{"compound": "tetragonal ZnCo4O5", "space_group": "I-4, tetragonal", "method": "r2SCAN", "energy of formation [eV/atom]": -1.20}
{"compound": "monoclinic LiBa2B5O10", "space_group": "P21/m, monoclinic", "method": "r2SCAN", "net moment [μB/atom]": 0.00}
{"compound": "hexagonal LaAu2", "space_group": "P-62m, hexagonal", "method": "r2SCAN", "density [g/cm³]": 12.38, "energy above competing phases [meV/atom]": 22, "cohesive energy [eV/atom]": 4.46, "states at Fermi level [per eV per atom]": 0.72}
{"compound": "monoclinic perovskite bismuth manganese trioxide", "space_group": "C2/c, monoclinic", "method": "r2SCAN+U+rVV10", "largest atomic moment [μB]": 3.41, "magnetisation [T]": 0.76, "lab value": "saturation moment per atom 0.784 μB (monoclinic distorted perovskite, magnetization); BiMnO3 (monoclinic perovskite, C2): ordered moment 3.2 μB (for Mn, 20 K, neutron powder diffraction)"}
{"compound": "orthorhombic BaSrI4", "space_group": "Imma, orthorhombic", "method": "r2SCAN+rVV10", "net moment [μB/atom]": 0.00}
{"compound": "trigonal BaAlGeH", "space_group": "P3m1, trigonal", "method": "PBE", "density [g/cm³]": 4.56, "energy above competing phases [meV/atom]": -82, "cohesive energy [eV/atom]": 3.36}
{"compound": "hexagonal Ti5P3", "space_group": "P63/mcm, hexagonal", "method": "r2SCAN", "remark": "the magnetic order is undecided", "largest atomic moment [μB]": 0.23, "magnetisation [T]": 0.10, "size of the spin polarisation at Fermi level [%]": 22, "lead of parallel spins over the best other order [meV per magnetic atom]": 1}
{"compound": "hexagonal NiB2S2", "space_group": "P-6m2, hexagonal", "system": "NSP calculation", "method": "PBE", "density [g/cm³]": 3.99, "cohesive energy [eV/atom]": 4.79, "states at Fermi level [per eV per atom]": 0.10}
{"compound": "tetragonal ZrV4C4", "space_group": "I4/m, tetragonal", "method": "PBEsol", "volume [Å³/atom]": 10.5}
{"compound": "hexagonal YAuGe", "space_group": "P63mc, hexagonal", "method": "PBEsol", "density [g/cm³]": 9.78, "states at Fermi level [per eV per atom]": 0.15}
{"compound": "NaBiTe2", "space_group": "R-3m", "method": "PBE", "energy of formation [eV/atom]": -0.55}
{"compound": "Mn2O4H", "space_group": "P2/m", "method": "r2SCAN+U", "largest atomic moment [μB]": 3.27, "magnetisation [T]": 0.00, "lead of parallel spins over the best other order [meV per magnetic atom]": -18.1}
{"compound": "orthorhombic IrAgPb", "space_group": "Pnma, orthorhombic", "method": "r2SCAN", "net moment [μB/atom]": 0.00}
{"compound": "BaTiO3", "space_group": "Cmc21", "method": "r2SCAN", "density [g/cm³]": 5.95, "cohesive energy [eV/atom]": 6.46, "lab value": "BaTiO3 (P4mm): density 5.9 g/cm³ (single crystal, given as specific gravity)"}
{"compound": "tetragonal Ca4PtAu2Pb", "space_group": "I4/mmm, tetragonal", "method": "r2SCAN", "energy of formation [eV/atom]": -0.76}
{"compound": "hexagonal ScThTe2", "space_group": "P63/mmc, hexagonal", "method": "r2SCAN", "net moment [μB/atom]": 0.00}
{"compound": "trigonal lithium aluminum ditelluride (LiAlTe2)", "space_group": "P3m1, trigonal", "method": "r2SCAN", "net moment [μB/atom]": 0.00}
{"compound": "rhombohedral AgCoF3", "space_group": "R-3c, rhombohedral", "system": "start: HSE06", "method": "spin-polarised G0W0@HSE06 (with PBEsol+U's spin-orbit coupling added)", "band gap by G0W0 from HSE06 with spin-orbit coupling [eV]": 4.57, "splitting of the conduction edge between the spins by G0W0 from HSE06 with spin-orbit coupling [eV]": 0.00, "margin from the conduction edge up to the lowest empty d level by G0W0 from HSE06 with spin-orbit coupling [eV]": 3.01}
{"compound": "orthorhombic K2PtTe2", "space_group": "Immm, orthorhombic", "method": "r2SCAN", "energy of formation [eV/atom]": -0.97}
{"compound": "Cs2AcTe2", "space_group": "R-3m", "method": "optB86b-vdW", "energy of formation [eV/atom]": -1.21}
{"compound": "cubic RbTaBr6", "space_group": "F-43m, cubic", "method": "HSEsol", "computed least direct gap [eV]": 2.84, "computed band gap with spin-orbit coupling [eV]": 2.67, "density [g/cm³]": 4.24, "energy above competing phases [meV/atom]": -37}
{"compound": "monoclinic CsGaSe3", "space_group": "P21/c, monoclinic", "method": "HSE06", "computed least direct gap [eV]": 2.80, "lab value": "optical gap 2.17 eV (at an unstated temperature, by diffuse reflectance, on a powder)"}
{"compound": "NiMn2F6", "space_group": "P2/m", "method": "r2SCAN+U", "volume [Å³/atom]": 12.3}
{"compound": "Li2MnSe2", "space_group": "Pmma", "method": "r2SCAN+rVV10", "energy of formation [eV/atom]": -1.18}